Computed values

Q: What does HSE give for nitrogen(III) fluoride [P213]?
A: The calculated Eg^dir is 9.09 eV.

Task: estimate the HSE result for Sc2(CH2O2N)(OCN)(OH)3F [P1].
Answer: calculated E_gap 6.25 eV

Task: estimate the r²SCAN result for niobium monosulfide [P-6m2].
Answer: volumetric mass density 6.64 g/cm3, decomposition energy (negative if stable) 83 meV atom⁻¹ and density of states at the Fermi level 0.63 per eV per atom

Task: estimate the r2SCAN+D4 result for HgSe [Cmcm].
Answer: magnetic moment per atom 0.00 μB per atom

Task: estimate the r2SCAN, harmonic result for Zr2Hf2HgSr3O12 [P1] (element: Hg).
Answer: r2SCAN frequency of the lowest optical mode at Γ (negative values denote imaginary frequencies) 37 cm⁻¹, highest zone-centre mode frequency from r²SCAN, neglecting LO–TO splitting 793 cm⁻¹, ω_min at cell-doubling q-points (r2SCAN, negative if imaginary) 30 cm⁻¹, frequency of the leading phonon instability in r²SCAN (negative, 0 if no mode is unstable) 0 cm⁻¹, highest r2SCAN phonon frequency 793 cm⁻¹ and phonon DOS centroid (r2SCAN) 296 cm⁻¹

Task: estimate the TASK result for W4As2Se11 [P3].
Answer: calculated Eg,dir^TASK − Eg,fund^TASK 0.09 eV

Q: What does r²SCAN give for LuYInSbO7 [Imma]?
A: The enthalpy of formation is -2.74 eV per atom.

Q: What does HSE give for RhGa2ScO6 [P21/m]?
A: The lattice contribution to the thermal conductivity at 300 K, maximum over all directions (Boltzmann transport, HSE06) is 44.35 W m⁻¹ K⁻¹.

Task: estimate the isotropic Eliashberg theory in r2SCAN result for zirconium monoarsenide [Fm-3m] (spin-orbit: if heavy).
Answer: superconducting Tc within the isotropic approximation to Eliashberg theory 7.1 K

Task: estimate the r²SCAN result for Mg3InO4 [Pm-3m].
Answer: variation of reflectance R with polarisation at 633 nm 0 points, mean imaginary relative permittivity ε″ due to interband transitions in the 800–2500 nm range 0.3, volume-normalized absorption cross-section of a small spherical particle in water, averaged over λ = 700–1350 nm 34.5 μm² per μm³ and volume-normalized absorption cross-section of a small spherical particle in water, averaged over λ = 400–700 nm 19.4 μm² per μm³

Q: What does r²SCAN give for the (0001) face of NbScB4 [P6/mmm]?
A: The specific surface energy is 3.47 J/m².

Q: What does r2SCAN+U give for Cu2Ba3O5 [Cmcm]?
A: The cell volume per atom is 16.9 A^3/atom.

When Os2La (Fd-3m) is measured, the volume is 19.29 Å³/atom (diffraction).
Task: estimate the r²SCAN result for C15 Os2La [Fd-3m].
Answer: cell volume per atom 19.2 A^3/atom

Q: What does HSE give for AlAgTlOF5 [Imma]?
A: The calculated E_gap is 2.11 eV.

Task: estimate the GGA-PBEsol result for Sc8N7 [Fm-3m].
Answer: bulk modulus B 191 GPa

Q: What does Boltzmann equation in r2SCAN give for V2Ag2Te3 [P63/mmc] (temperature: 300)?
A: The r2SCAN average phonon linewidth-to-frequency ratio at 300 K is 7.8 % and the off-diagonal share of κ_lat at 300 K with the r2SCAN meta-GGA is 24 %.